Simulation summary

According to DFT (PBEsol), Ti2Pt3 (C2/m) has a ΔHf of -0.92 eV atom⁻¹.
At the rMS-RPBEl level, RhCu3 (Pmm2, No. 25) (remark: doubtful: it includes the strain energy of another functional's geometry) shows a ΔHf of 0.06 eV atom⁻¹.
At the DFT (r2SCAN) level, Mg2SeTe (R3m, No. 160) (-3.6% biaxial strain in the (0001) plane, other dimensions held) shows a lowest zone-center optical phonon frequency (negative if imaginary) of 41.25 cm-1.
At the optB88-vdW level, Zr2TiSn (P4/mmm) shows a N(E) within ~0.4 eV of EF of 1.326 states/eV per atom.
At the DFT (r2SCAN) level, L10 AuCu (P4/mmm, No. 123) (-2.4% uniaxial strain along [001], other dimensions held) (remark: doubtful: the k-mesh, or the interpolation on it, may be too coarse) shows a strain-induced change in total energy of 5.589 meV/atom and a longitudinal stress in uniaxial tension (+) or compression (−) of -4.525 GPa.
At the PET-OMAD-S (machine-learned potential) level, SnSi2Ge3 (Cm) (+2% biaxial strain in the (001) plane) shows a volume of 24.0 Å3/atom.
At the DFT (r2SCAN) level, BaTiMnSb2O (Pmmm, No. 47) shows a lowest zone-center optical phonon frequency (negative if imaginary) of 74.03 cm-1.
According to mBEEF, InGaPSb (R3m, No. 160) has a volume of 27.4 Å3/atom.
At the PET-MAD-S 1.6 (machine-learned potential) level, In2CCl2 (P-3m1) shows a polycrystalline shear modulus in the Voigt-Reuss-Hill approximation of 17.51 GPa, a VRH Young's modulus of 44.11 GPa, a single-crystal elastic constant C11 of 127.3 GPa, a single-crystal elastic constant C12 of 37.50 GPa, a single-crystal elastic constant C13 of 4.86 GPa and a single-crystal elastic constant C33 of 23.35 GPa.
At the DFT (PBEsol) level, Sn3Ge2SiN8 (R3m) (at 3 GPa) shows a lowest zone-center optical phonon frequency (negative if imaginary) of 90.43 cm-1, a lattice thermal conductivity (κxx + κyy + κzz)/3 at 300 K of 22.80 W/(m K), a basal-plane (⊥ c) lattice thermal conductivity at T = 300 K of 21.62 W/(m K), a c-axis phonon thermal conductivity κph at T = 300 K of 25.15 W/(m K) and an isotopically pure lattice thermal conductivity κ_pure at 300 K, averaged over x, y and z of 23.73 W/(m K).
According to PET-OMAD-S (machine-learned potential), MgSnO3 (R3c) has a single-crystal elastic constant C44 of 92.72 GPa, a Hill-averaged Poisson ratio of 0.267, an aggregate compressional wave velocity VP of 7.001 km s⁻¹, a transverse wave speed cT in a polycrystalline solid of 3.948 km s⁻¹ and a θD from the mean sound velocity of 584.3 K.
At the r2SCAN+D3(BJ) level, Na2SnGeTe4 (Fmm2, No. 42) (remark: doubtful: it includes the strain energy of another functional's geometry) shows a ΔHf of -0.45 eV atom⁻¹.
At the DFT (PBEsol) level, Al3N2As (Cm, No. 8) (remark: without LO-TO splitting) shows a highest-frequency Γ mode without LO–TO splitting of 730 cm-1.
At the DFT (PBEsol) level, weberite-type La3TaO7 (Cmcm) (-1% uniaxial strain along [010]) shows a volume of 14.6 Å3/atom.
According to DFT (PBEsol), alpha-lithia has a volume of 8.0 Å3/atom. As measured, it has a volume of 8.19 Å³/atom (diffraction).
According to SevenNet-0 (machine-learned potential), TiHfNbIr (F-43m, No. 216) has a ΔHf of -0.42 eV atom⁻¹.
At the r2SCAN+rVV10 level, ZnCo3N (Pm-3m, No. 221) shows a net spin moment of 0.71 Bohr magnetons per atom.
According to OFR2, Mo4GeC2Sb (P-6m2, No. 187) has a volume of 13.9 Å3/atom.
At the DFT (r2SCAN) level, Ba2PoTe (P4/mmm, No. 123) shows a static k value of 12.2.
According to DFT (LDA), In3GaSe2S2 (Cm, No. 8) (at 6 GPa) has a volume of 20.3 Å3/atom.
According to HISS, PbSnSTe (C2/m) has a volume of 29.0 Å3/atom.
According to DD-r2SCANH, Cu2ZnSiS4 (CZSiS) (Pc, No. 7) (+2.4% biaxial strain in the (100) plane) has a computed band gap Eg of 3.09 eV. Experiment gives unstrained Cu2ZnSiS4 (β) an optical gap of 3.2 eV (powder, approximate, edge from α/β mixture, diffuse reflectance).
According to OFR2, Be4ZnCdSe6 (P1, No. 1) has a CBM effective mass of 0.40 m0.
According to r2SCAN+D3(BJ), In4BiSb3 (I4mm, No. 107) has a volume of 29.3 Å3/atom.
At the DFT (PBEsol) level, AsNO (Cc, No. 9) (on the lattice of PNO) shows a computed minimum vertical band gap of 3.166 eV.
At the PET-OMat-S (machine-learned potential) level, RhAl3 (Pm-3m) shows a bulk modulus B0 of 139 GPa.
According to DFT (r2SCAN), La2NiGe3 (Pmm2, No. 25) has a ΔHf of -0.84 eV atom⁻¹.
According to r2SCAN+SOC, HfMoSn (I4mm, No. 107) has a ΔHf of -0.19 eV atom⁻¹.
At the DFT (PBEsol) level, NaMgBO3 (P-1, No. 2) shows a computed band gap Eg of 4.01 eV.
According to MACE-MPA-0 (machine-learned potential), wolframite-type indium orthovanadate (+3% biaxial strain in the (001) plane) has a volume of 11.9 Å3/atom. Measurements on unstrained InVO4 (Cmcm) find a volume of 13.53 Å³/atom (diffraction).
At the DFT (PBEsol) level, Na2MgZnSTe2 (Cm) shows a lowest zone-center optical phonon frequency (negative if imaginary) of 43.85 cm-1, a mean clamped-ion dielectric constant of 5.796 and an orientationally averaged refractive index in the long-wavelength limit of 2.408.
According to DFT (r2SCAN), ScHf4Ti (Amm2) (+2.4% biaxial strain in the (100) plane) has a N(E) within ~0.2 eV of EF of 0.700 states/eV per atom, a strain-induced change in total energy of 14.69 meV/atom and a ⟨σ∥⟩ (tension positive) of 4.435 GPa.